First-principles data

crystal & space group & system & experimental value & theory & remark & volume [Å³/atom] \\
\hline
Al$_{2}$OsB$_{2}$ & P4/mbm & - & - & DFT (PBEsol) & - & 10.4 \\
RuCoNi2Si8 & R-3m & at 3 GPa & - & DFT (PBEsol) & - & 13.0 \\
BiSnPdSb & Pm & - & - & DFT (PBEsol) & - & 30.7 \\
InGaFe & Pmmm & NM calculation & - & DFT (PBEsol) & - & 16.7 \\
C$_{20}$H$_{18}$ & C2 & pressurized to 3 GPa & C20H18 (C2) at ambient pressure: volume = 9.16 Å³/atom (130 K, diffraction) & rVV10 & - & 7.5 \\
MnFe3Ni12 & P4/mmm & +1% uniaxial strain along [110] & - & MEAM (force field) & - & 11.3 \\
Ni$_{3}$Co$_{5}$ & Cmmm & - & - & MEAM (force field) & - & 11.0 \\
CdMg7S6Se2 & P3m1 & - & - & HSE06 hybrid DFT & - & 23.9 \\
Y$_{2}$Ge$_{2}$Te$_{7}$ & C2/m & - & - & r2SCAN meta-GGA & doubtful: it relaxed to a cell whose proportions differ from the given one's by over 8% & 37.0 \\
CuPt$_{4}$Ir$_{3}$ & P4/mmm & - & - & r2SCAN+rVV10 & - & 14.3 \\
Mo$_{3}$WSSe$_{7}$ & Pm & - & - & r2SCAN+D3(BJ) & - & 20.2 \\
Fe$_{2}$Sc$_{4}$O & I4/mmm & - & - & DFT (PBEsol) & - & 16.4 \\